First-principles data

## Ba₂Ni₅Ge₄ (space group C2/m), (100)-oriented surface, 5.4 Å thick
WC results
calculated VBM–CBM gap: 0.00 eV

## Ge₆Si (space group Cm), Ga_Ge (site 3 of 12), 8.33% Ga doping
DFT-r2SCAN results
calculated largest energy gap near the Fermi level: 0.330 eV
calculated occupied-unoccupied gap: 0.000 eV

## In2AlNP2 (space group P3m1), (11-20) surface, 3.8 Å film
DFT-PBEsol results
calculated minimum direct band gap: 1.880 eV

## In₂GaAlAs₄ (space group Cm)
DFT-PBEsol results
modulus of rigidity (Hill average): 32.92 GPa
E_VRH: 84.05 GPa
Poisson's ratio from the Hill-averaged bulk and shear moduli: 0.276
Vickers hardness HV from an empirical formula: 4.971 GPa
longitudinal sound velocity vl (polycrystalline): 4.554 km/s
aggregate shear-wave velocity VS: 2.531 km/s

## NbReSi4 (space group C2/m), (100) surface, 4.0 Å film
DFT-PBE results
near-Fermi-level density of states (DOS, window half-width ≈ 0.2 eV): 1.005 states/eV per atom

## β-Ge₃N₄ (space group P6₃/m), neutral Geᵢ, simulation box of 28 atoms
DFT-PBE results
remark: doubtful: the moment doesn't fit the electron count, so bands are partly filled on this k-mesh
calculated largest energy gap near the Fermi level: 1.951 eV
calculated occupied-unoccupied gap: 0.000 eV

## BP (space group P6₃/mmc), nanosheet, 3L
DFT-HSE06 results
calculated minimum direct band gap: 0.542 eV
experiment: BP (F-43m): smallest direct gap 4.25 eV (film, photo- and electroreflectance)

## HfTa₂C₃ (space group Immm), neutral V_Ta, simulation box of 30 atoms
vdW-DF-C09 results
near-Fermi-level density of states (DOS, window half-width ≈ 0.4 eV): 0.237 states/eV per atom

## ScAlCl₆ (space group R-3), Hg_Al, site fraction 1/4
DFT-PBE results
energy of substitution: 5.03 eV

## InGaPAs (space group P3m1), neutral V_In, 36-atom host supercell, chemical potentials taken from the elemental phases
PET-OMat-S+D3(BJ) (machine-learned potential) results
formation energy E_f: 3.61 eV

## WC-type NbN (space group P-6m2), (11-20) surface, 13.2 Å film
SevenNet-l3i5 (machine-learned potential) results
E_surf: 2.77 J/m2

## beta-NaFeO2-type ZnGeN₂
PET-OMat-S+D3(BJ) (machine-learned potential) results
volume per atom: 11.5 Å³/atom
experiment: volume 11.40 Å³/atom (diffraction)